DFT results

1. Li6Zn3(BO3)4 [P-1]: r2SCAN + spin-orbit coupling valence spin splitting 0.00 meV, valence spin splitting coefficient α 0.00 eV Å, conduction spin splitting 0.00 meV, conduction spin splitting coefficient α 0.00 eV Å
2. MgPuS2 [P-3m1]: r²SCAN formation energy -1.89 eV/atom
3. BaCO3 (barium carbonate) [R3m]: r²SCAN shear modulus 23.2 GPa, Young's modulus 59.8 GPa, Poisson ratio 0.29, density 4.38 g/cm³, hydrostatic bulk modulus 36.0 GPa, universal anisotropy index 2.5; vs experiment: BaCO3 (Pnma): density 4.3 g/cm³ (synthetic), bulk modulus 50.4 GPa (high-pressure X-ray diffraction)
4. Pd4PtCu [P2/m]: r²SCAN plasma frequency 5.32 eV, rms Fermi velocity 3.66 ×10⁵ m/s, resistivity times mean free path 7.84 ×10⁻¹⁶ Ω m², lowest plasma frequency 4.29 eV, highest plasma frequency 5.87 eV, resistivity times mean free path along best axis 6.35 ×10⁻¹⁶ Ω m²
5. Mg8PdBi2 [C2/m]: r²SCAN plasma frequency 3.70 eV, rms Fermi velocity 7.12 ×10⁵ m/s, resistivity times mean free path 26.9 ×10⁻¹⁶ Ω m², lowest plasma frequency 2.51 eV, highest plasma frequency 4.21 eV, resistivity times mean free path along best axis 20.9 ×10⁻¹⁶ Ω m²
6. La3Cu4 [Cmcm]: r²SCAN shear modulus 12.4 GPa, Young's modulus 34.8 GPa, Poisson ratio 0.41, density 7.25 g/cm³, hydrostatic bulk modulus 61.5 GPa, universal anisotropy index 1.0
7. ScSnH [P-6m2]: r²SCAN permittivity at 633 nm (ε1) 7.4, permittivity at 633 nm (ε2) 17
8. Sc4SnBiTe2 [P2/m]: r2SCAN+rVV10 states at the Fermi level per eV per atom of its element (Sc 3d) 0.51, states at the Fermi level per eV per atom of its element (Sn 5s) 0.002, states at the Fermi level per eV per atom of its element (Sn 5p) 0.081, states at the Fermi level per eV per atom of its element (Bi 6s) 0.002, states at the Fermi level per eV per atom of its element (Bi 6p) 0.064, states at the Fermi level per eV per atom of its element (Te 5s) 0.002
9. NaCuTiS3 [Pnma]: r2SCAN shifted to the HSE06 gap refractive index at 589 nm (along a) 2.95, refractive index at 589 nm (along b) 3.44, refractive index at 589 nm (along c) 4.49
10. TiNbVSn [F-43m]: r²SCAN spin polarisation at Fermi level 54 %
11. CuGa4AlTe8 [P-42m]: r2SCAN+rVV10 shifted to the HSE06 gap refractive index at long wavelengths 3.11, electronic permittivity 9.67, refractive index at 589 nm 3.44, birefringence at long wavelengths 0.097, birefringence at 589 nm 0.532, onset of direct absorption at 1 per μm 1.18 eV
12. Ba3SiN3H [Cmce]: r²SCAN field gradient Vzz (Si) -2.07 ×10²¹ V/m², field gradient's asymmetry (Si) 0.63, field gradient Vzz (H) -0.062 ×10²¹ V/m², field gradient's asymmetry (H) 0.87, quadrupole coupling size (H) 0.0043 MHz, highest NQR line (H) 0.0041 MHz
13. C14H11O4Rb [C2/c]: r2SCAN+rVV10 field gradient Vzz (Rb) 3.15 ×10²¹ V/m², field gradient's asymmetry (Rb) 0.71, quadrupole coupling size (Rb) 10.2 MHz, highest NQR line (Rb) 5.49 MHz
14. NaNpPo2 [R-3m]: r2SCAN+rVV10 other spins edge below the valence band top 1.15 eV, other spins edge above the conduction band bottom 0.58 eV
15. Cs2WBr2Cl4 [I4/mmm]: r2SCAN+U+rVV10 mean Bader charge (Cs) 0.87 e, mean Bader charge (W) 2.05 e, mean Bader charge (Br) -0.61 e, mean Bader charge (Cl) -0.64 e
16. SrCaFeNbO6 [F-43m]: r2SCAN+U mean electron effective mass 1.90 m_e
17. Sc5Co2 [C2/c]: r²SCAN nearest neighbours (Sc–Co) 2.43 Å
18. Hf3Zr3MnTe2 [P-62m]: r²SCAN states at the Fermi level per eV per atom of its element (Hf 5d) 0.58, states at the Fermi level per eV per atom of its element (Zr 4d) 0.73, states at the Fermi level per eV per atom of its element (Mn 3d) 0.51, states at the Fermi level per eV per atom of its element (Te 5s) 0.009, states at the Fermi level per eV per atom of its element (Te 5p) 0.047
19. K2CoPt2O6 [C2/m]: r2SCAN+U theoretical least direct gap 2.15 eV, theoretical band gap with spin-orbit coupling 2.15 eV
20. MgFe3B2 [P6_422]: r²SCAN field gradient Vzz (Mg) -1.61 ×10²¹ V/m², field gradient's asymmetry (Mg) 0.09, quadrupole coupling size (Mg) 7.72 MHz, highest NQR line (Mg) 2.31 MHz, field gradient Vzz (B) 0.89 ×10²¹ V/m², field gradient's asymmetry (B) 0.52
21. Sc5RhPt2 [Pbam]: r²SCAN formation energy -0.98 eV/atom
22. BaAlOsO6 [P312]: r²SCAN electrons per atom (filled shells, O 2p) 5.0, band centre from the valence band top (filled shells, O 2p) -3.61 eV
23. MnRhTiO6 [P-31c]: r2SCAN+U volume 9.8 Å³/atom
24. Li2PdAl [F-43m]: r²SCAN bulk modulus 73 GPa